Calculated properties

Li2Ca4HgCd (R-3m, rhombohedral) / GGA-PBEsol / ΔE_f -0.3 eV per atom
Ta3Ge4Si2 (C222, orthorhombic), uniaxial [001] strain of +2% / r²SCAN (remark: doubtful) / E(ε) − E(0) 7.646 meV/atom
In2AlN3 (Cmc2_1, orthorhombic), (100) in-plane biaxial strain of -1.6% / GGA-PBE / directionally averaged hole effective mass (harmonic mean) 0.345 m_0 / E(ε) − E(0) 5.901 meV/atom / mean in-plane stress σ_∥ (positive = tensile) -4.217 GPa
Al4PAs3 (Pmm2, orthorhombic), (001) in-plane biaxial strain of +1% / GGA-PBEsol (remark: without LO-TO splitting) / highest Γ-point phonon frequency 408 cm^-1
B2 TiPt (Pm-3m), at 3 GPa / GGA-PBEsol (remark: without LO-TO splitting) / highest Γ-point phonon frequency 161 cm^-1
In4Ga3AlN8 (Pm) / PBE0@PBE / calculated electronic band gap 2.0 eV
IrZr (Pm-3m) / GGA-PBEsol / mean density of states in a window of roughly ±0.2 eV centred on E_F 0.893 states/eV per atom / mean Fermi speed 6.075 10⁵ m/s
WMo3Se8 (P-6m2, hexagonal) / r2SCAN+rVV10 / ΔE_f -0.7 eV per atom
Ni4B3 (C2/c) / PBE+rVV10L / mean density of states in a window of roughly ±0.4 eV centred on E_F 0.424 states/eV per atom
HfMo2N3 (P-3m1, trigonal) / GGA-PBE / mean density of states in a window of roughly ±0.2 eV centred on E_F 0.506 states/eV per atom
Ba2TiSnO6 (P4/mmm, tetragonal) / revTPSS (remark: doubtful) / average electron effective mass 0.66 m_0
RbAgIn2Br8 (P-1, triclinic), 4 GPa / GGA-PBEsol / directionally averaged hole effective mass (harmonic mean) 1.496 m_0
Co3Ni3Cu2 (Pmm2, orthorhombic), (100) in-plane biaxial strain of +2% / GGA-PBEsol / net spin moment 0.8 μ_B/atom
ZrWO5 (I4mm, tetragonal) / PET-OMAD-S (machine-learned potential) (remark: without LO-TO splitting) / highest Γ-point phonon frequency 1003 cm^-1
monoclinic GaAlO3 / MACE-MPA-0 (machine-learned potential) / volume 10 Å³ per atom
Sn2GeSiTe8 (P-42m, tetragonal) / LDA / mean density of states in a window of roughly ±0.4 eV centred on E_F 0.592 states/eV per atom
4H-silicon carbide, uniaxial [1-100] strain of +2.4% / GGA-PBE / calculated smallest direct gap 3.244 eV [expt.: unstrained SiC (3C, F-43m): smallest direct gap 6.0 eV (298 K)]
In4GaPSb4 (Cm, monoclinic) / GGA-PBE / shortest center-to-vertex distance in the Sb coordination polyhedron 2.684 Å / distance from Sb to its farthest first-shell neighbor 2.886 Å
Ge2HfTiO6 (I4mm, tetragonal) / GGA-PBEsol / volume 13 Å³ per atom
Na2MgSiO4 (C2221) / r²SCAN / calculated electronic band gap 4.5 eV
CsNaF2 (R-3m), +1.5% biaxial strain in the (0001) plane / HSE06@PBE / calculated electronic band gap 7.4 eV
SrBiO3 (P2_1/c, monoclinic), (001) in-plane biaxial strain of +1.5% / GGA-PBEsol / average electron effective mass 0.38 m_0
gamma-germanium nitride (Fd-3m, cubic) / r²SCAN (remark: doubtful) / directionally averaged hole effective mass (harmonic mean) 0.918 m_0
In2BiSbSe3Te3, two-dimensional crystal / GGA-PBEsol (remark: doubtful) / ionization potential (IP) 5.6 eV
PdCu5 (C2/m) / MEAM (force field) / volume 12 Å³ per atom
PtSeTe (P3m1, trigonal) / PBE+D3(BJ) / volume 22 Å³ per atom
CdHg2Te3 (C2, monoclinic) / HSE06@PBE / calculated electronic band gap 0.9 eV
TiTa (Cmmm, orthorhombic), (001) in-plane biaxial strain of +3% / GGA-PBE / volume 18 Å³ per atom
Y3Ga2Al3N8 (Pm, monoclinic) / GGA-PBEsol / volume 13 Å³ per atom
CsTiBr3 (P6_3/mmc, hexagonal), uniaxial [1-100] strain of +1% / GGA-PBE / volume 33 Å³ per atom [expt.: unstrained CsTiBr3 (P63/mmc): volume 32.27 Å³/atom (diffraction)]
Os2P2NF (Pc) / LDA / volume 13 Å³ per atom
CuAu-ordered Ga2PAs, (001) in-plane biaxial strain of -2% / GGA-PBEsol / a 3.844 Å / unit-cell parameter c 5.643 Å / density ρ 4.885 g/cm^3 / average distance from each atom to its closest neighbor 2.369 Å / shortest center-to-vertex distance in the As coordination polyhedron 2.415 Å / distance from As to its farthest first-shell neighbor 2.415 Å